First-principles data

Crystal & Space group & System & experiment & Theory & Remark & Result \\
\hline
rhombohedral Ag$_6$Al & #148 & - & - & LDA & - & density of states within about 0.4 eV of the Fermi level 0.279 states/eV per atom \\
Ag3VTe4 & Pmn21 & Ta substituting for V, 1 in 4 & - & HSE06 & - & computed widest gap near the Fermi level 0.728 eV; computed gap between filled and empty levels 0.728 eV \\
RuCo2Ag & P3m1 & - & - & rev-vdW-DF2 & - & net moment 0.74 μB per atom \\
Co4Ni3Pt3 & Cmmm & - & - & r2SCAN & - & volume 12.2 Å³ per atom \\
tetragonal WRu$_3$Si$_2$ & #123 & (101)-oriented surface, t$_{film}$ = 11.0 Å & - & r²SCAN+SOC & - & work function 4.33 eV \\
tetragonal CaY$_2$AlO & #123 & - & - & HISS & - & volume 21.2 Å³ per atom \\
PtNi2 & C2/m & (100) surface, 3.9 Å film & - & MEAM (force field) & - & surface energy 2.12 J/m² \\
orthorhombic La$_4$NiPdN$_4$ & #65 & - & - & N12 & - & density of states within about 0.4 eV of the Fermi level 0.317 states/eV per atom; energy of mixing from La2NiN2 and La2PdN2 in the I4/mmm structure 10.61 meV/atom \\
orthorhombic TaNbMo$_2$ & #35 & (010)-oriented surface, t$_{film}$ = 9.2 Å & - & LDA & - & density of states within about 0.2 eV of the Fermi level 0.878 states/eV per atom \\
hexagonal CsY$_2$TlSe$_4$ & #187 & (11$\bar{2}$0)-oriented surface, t$_{film}$ = 4.1 Å & - & HSE06 & - & electron affinity 2.41 eV \\
Sc2Pd5Al & Pbam & W substituting for Sc, 1 in 8 & - & r2SCAN & - & density of states within about 0.4 eV of the Fermi level 0.628 states/eV per atom \\
InGaSb2 & Pm & neutral Sb vacancy (site 2 of 6), 24-atom cell, from the pure elements & - & HSE06 & - & defect formation energy 2.39 eV \\
monoclinic TaSnS$_4$ & #12 & - & - & r²SCAN+D3(BJ) & doubtful: it includes the strain energy of another functional's geometry & energy of formation -0.84 eV per atom \\
monoclinic Pd$_5$Al$_2$ & #15 & (001)-oriented surface, t$_{film}$ = 10.7 Å & - & r2SCAN & - & computed band gap 0.00 eV \\
K2SrZn2S4 & C2/m & Sb substituting for S (3-fold site), 1 in 24 & - & HSE06 & - & substitution energy 2.92 eV \\
trigonal BaSrAg$_6$In & #156 & - & - & r²SCAN+SOC & - & computed band gap 0.00 eV \\
cubic SrMgLaIn & #216 & (110)-oriented surface, t$_{film}$ = 11.2 Å & - & HSE03 & - & computed band gap 0.00 eV \\
GaAl3Sb4 & Pm & Si substituting for Ga, 1 in 4 & - & vdW-DF-cx & doubtful: it includes the strain energy of another functional's geometry & substitution energy 1.36 eV \\
tetragonal Nb$_4$W$_5$Mo & #123 & (110)-oriented surface, t$_{film}$ = 9.0 Å & - & r²SCAN+SOC & doubtful & density of states within about 0.2 eV of the Fermi level 0.713 states/eV per atom \\
hexagonal Co$_3$Ag & #187 & - & - & HSE06 & - & density of states within about 0.2 eV of the Fermi level 0.338 states/eV per atom; spin polarisation near the Fermi level -32.93 %; largest spin moment on one atom 2.139 μB \\
monoclinic TaIrO$_4$ & #12 & - & - & LDA & doubtful: it includes the strain energy of another functional's geometry & energy of formation -2.10 eV per atom \\
NpCl4 & I41/amd & - & volume 25.38 Å³/atom (diffraction) & PBEsol & - & volume 25.1 Å³ per atom \\
orthorhombic Hf$_2$TiMoN$_2$ & #38 & - & - & TM & - & density of states within about 0.2 eV of the Fermi level 0.519 states/eV per atom \\
NaCl-type indium phosphide & - & magnesium dopant on an indium site (MgIn), on 1 of 16 sublattice sites & - & OFR2 & - & density of states within about 0.4 eV of the Fermi level 0.506 states/eV per atom \\
hexagonal Ti$_3$Ir$_2$Ge$_3$ & #189 & gallium dopant on a germanium site (GaGe), on 1 of 9 sublattice sites & - & BLYP & - & density of states within about 0.4 eV of the Fermi level 0.664 states/eV per atom \\
scheelite-type scandium vanadate & - & antimony dopant on a scandium site ($\mathrm{Sb_{Sc}}$), on 1 of 4 sublattice sites & undoped ScVO4 (I41/amd): optical gap 3.49 eV (77 K, lowest band of the luminescence excitation spectrum) & HSE12 & - & computed widest gap near the Fermi level 2.995 eV; computed gap between filled and empty levels 2.995 eV \\
orthorhombic In$_3$Al$_2$P$_4$As & #44 & (010)-oriented surface, t$_{film}$ = 8.1 Å & - & BEEF-vdW & - & ionization potential 5.45 eV \\
LiNbO3-type LiReO$_3$ & - & (11$\bar{2}$0)-oriented surface, t$_{film}$ = 10.1 Å & - & AM05 & doubtful: it includes the strain energy of another functional's geometry & surface energy 1.31 J/m² \\
orthorhombic Hf$_3$Pt$_2$PdZnIn$_2$ & #38 & (010)-oriented surface, t$_{film}$ = 19.3 Å & - & PBEsol & - & surface energy 1.88 J/m² \\
orthorhombic TaAu$_5$ & #38 & neutral gold vacancy (VAu) (site 2 of 5), supercell size: 36 atoms & - & SG4 & - & density of states within about 0.4 eV of the Fermi level 0.514 states/eV per atom \\
orthorhombic Sr$_2$ZnSb$_2$ & #36 & (100)-oriented surface, t$_{film}$ = 9.2 Å & - & LDA & - & electron affinity 3.33 eV \\
L12 NbRh$_3$ & - & (311)-oriented surface, t$_{film}$ = 4.6 Å & - & r²SCAN+rVV10 & - & density of states within about 0.2 eV of the Fermi level 1.043 states/eV per atom \\